Cu4NiPt5 (P4/mmm) by DFT-PBEsol → atomic volume 13.2 Å3/atom
GeNi6Ru2Si3 (Pm) by PET-OMat-S (machine-learned potential) → atomic volume 11.9 Å3/atom
Cd3HgTe4 (Amm2) by WC → atomic volume 36.6 Å3/atom
Hg2MgS3 (Cmc2_1) by PET-OMat-S (machine-learned potential) → atomic volume 25.6 Å3/atom
BaBi2In4 (P4_2/mnm) by DFT-PBEsol → atomic volume 31.5 Å3/atom
BiNiO6Sr2 (I4/mmm) by PET-OMAD-S (machine-learned potential) → atomic volume 12.7 Å3/atom
AgAl2CuTe4 (I-42m) by DFT-PBEsol → atomic volume 28.4 Å3/atom
CaGa2Ru (R-3m) by DFT-PBEsol → atomic volume 19.6 Å3/atom
V4ZnAlC2 (P-6m2) by DFT-PBEsol → atomic volume 11.7 Å3/atom
Cs2Hg3Ge2S8 (P-1) by hybrid DFT (HSE06) → atomic volume 30.6 Å3/atom
HfNb2Se6Te2Zr (Pm) by BEEF-vdW → atomic volume 26.3 Å3/atom
In2ZrF6 (C2/m) by DFT (r2SCAN) → atomic volume 19.4 Å3/atom
Nb3Se2 (I4/mmm) by r2SCAN+D3(BJ) → atomic volume 19.2 Å3/atom
Ag4Pt5 (I4/mmm) by PET-OMAD-S (machine-learned potential) → atomic volume 15.6 Å3/atom
Pb3S3Se2Sn2 (I4mm) by DFT-PBEsol → atomic volume 26.0 Å3/atom
AcLaSeTe3Tl2 (Pm) by SevenNet-l3i5 (machine-learned potential) → atomic volume 39.0 Å3/atom
Al6CoRh2Ru3 (Cmmm) by hybrid DFT (HSE06) → atomic volume 12.8 Å3/atom
AgBiSn (R-3m) by SevenNet-l3i5 (machine-learned potential) → atomic volume 30.3 Å3/atom
zircon-type LuO4V (I4_1/amd) by DFT (LDA) → atomic volume 12.2 Å3/atom; vs experimental value: volume = 12.80 Å³/atom (298 K, diffraction)
YNiCuZn (R3m) by DFT (r2SCAN) → atomic volume 16.9 Å3/atom
PbPo (Fm-3m) by DFT (r2SCAN) → atomic volume 37.0 Å3/atom; vs experimental value: volume = 35.77 Å³/atom (diffraction)
Al6Ni3Ti (Amm2) by MEAM (force field) → atomic volume 14.0 Å3/atom
Cs2Ni3Te4 (Fmmm) by PET-OMat-S (machine-learned potential) → atomic volume 32.6 Å3/atom
AgCu6 (Immm) by CHGNet 0.3.0 (machine-learned potential) → atomic volume 12.8 Å3/atom
Cd2Hg2Mg5ZnSe10 (Pm) by PET-OMAD-S (machine-learned potential) → atomic volume 26.7 Å3/atom
HgMg2S2Se2Zn (C2) by PET-OMat-S (machine-learned potential) → atomic volume 25.0 Å3/atom
NNi8 (Fm-3m) by MACE-MPA-0 (machine-learned potential) → atomic volume 10.4 Å3/atom
ClNaO2 (C2/c) by hybrid DFT (HSE06) → atomic volume 15.6 Å3/atom
MgCd2Te3 (Cc) by hybrid DFT (HSE06) → atomic volume 34.8 Å3/atom
La3ScN2O3 (Cm) by DFT-PBEsol → atomic volume 17.3 Å3/atom
Ru3Co2Rh3 (Pmm2) by DFT-PBEsol → atomic volume 12.7 Å3/atom
hexagonal B2V by DFT (r2SCAN) → atomic volume 7.8 Å3/atom; vs experimental value: volume = 7.82 Å³/atom (diffraction)